{"compound": "hexagonal ordered Mg₀.₅Zn₁.₅Ni", "space_group": "P6/mmm", "method": "r2SCAN+rVV10", "near-Fermi-level density of states (DOS, window half-width ≈ 0.2 eV) [states/eV per atom]": 0.396}
{"compound": "Sc2PbHfO6", "space_group": "R3", "system": "on the lattice of Sc2PbTiO6", "method": "HSE06", "lowest ω_opt(Γ) (< 0 if imaginary) [cm^-1]": 89.26}
{"compound": "orthorhombic platinum digermanide", "space_group": "Pnnm", "method": "r2SCAN+rVV10", "near-Fermi-level density of states (DOS, window half-width ≈ 0.2 eV) [states/eV per atom]": 0.349}
{"compound": "Sn2HfO4", "space_group": "P42/mbc", "method": "HSE06", "remark": "doubtful", "harmonic mean of the directional hole effective masses [m0]": 0.990}
{"compound": "triclinic ordered InSe₂.₅S₀.₅", "space_group": "P1", "system": "+1% uniaxial strain along [001]", "method": "r2SCAN+D3(BJ)", "lowest ω_opt(Γ) (< 0 if imaginary) [cm^-1]": 36.80}
{"compound": "CrRh", "space_group": "Pmma", "method": "SevenNet-l3i5 (machine-learned potential)", "ΔHf [eV per atom]": -0.11}
{"compound": "orthorhombic TiV₂C", "space_group": "Cmcm", "method": "r2SCAN+SOC", "ΔHf [eV per atom]": -0.47}
{"compound": "tetragonal Ga₂SiTe", "space_group": "I4̄2d", "system": "-1% uniaxial strain along [001]", "method": "PET-OMAD-S (machine-learned potential)", "volume [A^3/atom]": 25.3}
{"compound": "AgSn", "space_group": "P4/nmm", "method": "WC", "near-Fermi-level density of states (DOS, window half-width ≈ 0.2 eV) [states/eV per atom]": 0.427}
{"compound": "rhombohedral InAl₃As₂Sb₂", "space_group": "R3m", "method": "LDA", "volume [A^3/atom]": 26.6}
{"compound": "monoclinic SrNa₂SiS₃Se", "space_group": "Cm", "method": "PBEsol", "remark": "doubtful", "average electron effective mass [m0]": 0.27}
{"compound": "cubic Ni₂In", "space_group": "Fd3̄m", "method": "r2SCAN", "volume [A^3/atom]": 13.6, "measured": "Ni2In (P63/mmc): volume 12.97 Å³/atom (diffraction)"}
{"compound": "rhombohedral CaCdO₂", "space_group": "R3̄m", "method": "PBEsol", "lowest ω_opt(Γ) (< 0 if imaginary) [cm^-1]": 130.0, "relative permittivity εr (electronic contribution, averaged over directions)": 4.758, "long-wavelength index of refraction (isotropic average)": 2.181, "ne − no": -0.045}
{"compound": "tetragonal Ru₂Ga₃", "space_group": "I4/mmm", "system": "on the lattice of Ru2Al3", "method": "PBEsol+SOC", "near-Fermi-level density of states (DOS, window half-width ≈ 0.2 eV) [states/eV per atom]": 0.463}
{"compound": "B3AlP3As", "space_group": "Amm2", "system": "at 3 GPa", "method": "OFR2", "volume [A^3/atom]": 14.1}
{"compound": "orthorhombic HfW₃B₄", "space_group": "Pmm2", "method": "HISS", "near-Fermi-level density of states (DOS, window half-width ≈ 0.2 eV) [states/eV per atom]": 0.251}
{"compound": "tetragonal HfRh₂Ni", "space_group": "P4/mmm", "method": "GAM", "remark": "without LO-TO splitting", "ω_max(Γ) [cm^-1]": 231}
{"compound": "AuCuAl2Se4", "space_group": "I-4", "system": "+3.38% shear strain between [100] and [001]", "method": "PBEsol", "lowest ω_opt(Γ) (< 0 if imaginary) [cm^-1]": 19.45}
{"compound": "InGa4AlSb6", "space_group": "P3m1", "system": "-3% uniaxial strain along [11-20]", "method": "MACE-MPA-0 (machine-learned potential)", "remark": "without LO-TO splitting", "ω_max(Γ) [cm^-1]": 285}
{"compound": "Cr2FeAl", "space_group": "Pmmm", "method": "PET-OMat-S (machine-learned potential)", "volume [A^3/atom]": 12.1}
{"compound": "monoclinic Ge₅C₃", "space_group": "Cm", "method": "GFN1-xTB (tight binding)", "near-Fermi-level density of states (DOS, window half-width ≈ 0.2 eV) [states/eV per atom]": 0.160, "isotropic shear modulus μ (Hill approximation) [GPa]": 37.23, "Young's modulus (Voigt–Reuss–Hill average) [GPa]": 99.10, "Poisson's ratio (Voigt–Reuss–Hill average)": 0.331, "polycrystalline longitudinal sound velocity [km s⁻¹]": 5.245, "S-wave velocity of the polycrystalline material [km s⁻¹]": 2.637}
{"compound": "orthorhombic Ag₄Cu", "space_group": "Immm", "method": "PET-MAD-S 1.6 (machine-learned potential)", "ΔHf [eV per atom]": 0.07}
{"compound": "orthorhombic SrYCuSe₃", "space_group": "Cmcm", "method": "vdW-DF-cx", "calculated VBM–CBM gap [eV]": 1.15}
{"compound": "monoclinic Y₅Si₂O₁₂", "space_group": "C2/m", "method": "r2SCAN", "near-Fermi-level density of states (DOS, window half-width ≈ 0.4 eV) [states/eV per atom]": 0.520}